First-principles data

Crystal  Space group  System  Functional  Remark  Result  lab value
LaScO$_3$  P3m1, No. 156  constrained to the LaYO$_3$ lattice  TPSS  -  calculated band gap 3.54 eV  unstrained LaScO3 (Pnma): band gap = 6.0 eV (onset of optical conductivity)
LaInSb  I41md  at 0.5 GPa  LDA+SOC  -  density of states within about 0.2 eV of the Fermi energy 0.453 states/eV per atom  -
HgCdSe$_2$  P3m1, No. 156  -  PBEsol+D3(BJ)  -  frequency of the lowest Γ-point optical mode (negative values denote imaginary frequencies) 19.69 1/cm  -
VSnO4  Cmmm  -  GGA-PBEsol  -  density of states within about 0.2 eV of the Fermi energy 0.315 states/eV per atom; DOS spin polarization near E$_F$ 99.99 %; maximum site-projected spin moment 1.000 Bohr magnetons  -
zinc-blende SiGe  F-43m  -  GFN1-xTB (tight binding)  -  G$_H$ 39.02 GPa; E$_{Hill}$ 100.0 GPa; elastic modulus C$_{11}$ 114.3 GPa; elastic modulus C$_{12}$ 57.39 GPa; elastic modulus C$_{44}$ 48.20 GPa  -
HfMnAl  Amm2, No. 38  -  GGA-PBE  -  maximum site-projected spin moment 2.340 Bohr magnetons  -
W$_3$MoS$_8$  Pmm2, No. 25  +1.6% (010) biaxial strain  DFT-LDA  doubtful  electron band mass 0.55 m0  -
Ge$_4$C  C2/m, No. 12  -  GGA-PBEsol  -  V/N 18.0 Å3/atom  -
NbZr$_2$TiO$_8$  P$\bar{4}$m2, No. 115  -  PW91  -  maximum site-projected spin moment 0.349 Bohr magnetons  -
Pb$_2$ZrHfO$_6$  P4/mmm, No. 123  constrained to the Pb$_2$ZrTiO$_6$ lattice  GGA-PBE  -  harmonic average of the effective mass of holes over crystal directions 0.405 m0  -
TiNb$_5$CN$_5$  P3m1, No. 156  at 8 gigapascals  PET-OMat-S (machine-learned potential)  -  V/N 10.6 Å3/atom  -
Ta$_2$O$_5$  I4/mmm, No. 139  -  GGA-PBEsol  doubtful: it includes the strain energy of another functional's geometry  ΔE relative to C2/m 130.1 meV per atom  -
Zr$_3$GeO$_8$  R$\bar{3}$m, No. 166  -  SevenNet-0 (machine-learned potential)  -  K$_0$ 210 GPa  -
SnGeSe2  -  sheet  MS2  doubtful: it includes the strain energy of another functional's geometry  formation enthalpy -0.25 eV atom⁻¹  -
CdI$_2$  -  sheet, in-plane ε$_{xx}$ = ε$_{yy}$ = +1%  GGA-PBE  -  calculated E$_g$ (direct) 2.652 eV  -
W2Mo2STe7  Pm  -  DFT-LDA  -  harmonic average of the effective mass of holes over crystal directions 2.483 m0  -
Cd$_2$BiPTe$_6$  P31m, No. 157  -  BLYP  doubtful: it includes the strain energy of another functional's geometry  formation enthalpy 0.00 eV atom⁻¹  -
CdSnPAs  R3m, No. 160  -1.6% [0001] uniaxial strain  PET-OMat-S (machine-learned potential)  -  E(ε) − E(0) 1.326 meV per atom; σ$_{uniaxial}$ (tensile > 0) -0.946 GPa  -
SnGeSSe  Pmc2$_1$, No. 26  +0.5% [001] uniaxial strain  DFT-LDA  -  calculated E$_g$ (direct) 0.933 eV  -
Hf2S3Se  -  sheet  revTPSS  -  calculated E$_g$ (direct) 1.096 eV  -
ZnPbO$_2$  -  sheet  GGA-PBE  doubtful  ionization potential 3.85 eV  -
VTaGe4  Pmc21  -  r²SCAN  -  crystal density 9.022 g/cm3; mean distance to the closest neighbouring atom 2.590 Å; a 3.452 Å; b-axis lattice constant 8.730 Å; unit-cell edge length c 6.382 Å; Ta-site bond length averaged over the 9 nearest neighbours 2.741 Å  -
MgSnTa$_2$O$_8$  Amm2, No. 38  -1% (010) biaxial strain  r²SCAN  -  calculated band gap 2.54 eV  -
In2GaAs3  P63mc  -  GGA-PBE  -  a 4.263 Å; unit-cell edge length c 21.12 Å; crystal density 5.237 g/cm3; mean distance to the closest neighbouring atom 2.586 Å; min. As–1NN distance 2.504 Å; distance from As to its farthest first-shell neighbor 2.687 Å  -
GeSi$_5$  C2/m, No. 12  +2.4% (100) biaxial strain  GGA-PBEsol  -  a 14.18 Å; b-axis lattice constant 3.947 Å; unit-cell edge length c 9.439 Å; crystal density 2.799 g/cm3; mean distance to the closest neighbouring atom 2.375 Å; min. Ge–1NN distance 2.415 Å  -
Hg2Zn2SeSTe2  Pmm2  -  WC  -  calculated band gap 0.00 eV  -
TaNbC$_2$  P4/mmm, No. 123  -  RPBE  -  calculated band gap 0.00 eV  -
Si2GeSn  P-4m2  -  DFT-LDA  -  frequency of the lowest Γ-point optical mode (negative values denote imaginary frequencies) 69.46 1/cm  -
Sn2GeSi5  Cm  -  MACE-MPA-0 (machine-learned potential)  -  formation enthalpy 0.12 eV atom⁻¹  -
InGaNSb  P3m1  -  GGA-PBE  -  crystal density 5.924 g/cm3; mean distance to the closest neighbouring atom 2.214 Å; a 3.941 Å; unit-cell edge length c 6.674 Å; N-site bond length averaged over the 4 nearest neighbours 2.243 Å  -
InGa$_3$Sb$_2$N$_6$  P3m1, No. 156  -  GGA-PBEsol  -  density of states within about 0.4 eV of the Fermi energy 0.170 states/eV per atom  -
WMo3Se8  P-6m2  -  rVV10+SOC  doubtful: it includes the strain energy of another functional's geometry  formation enthalpy -0.55 eV atom⁻¹  -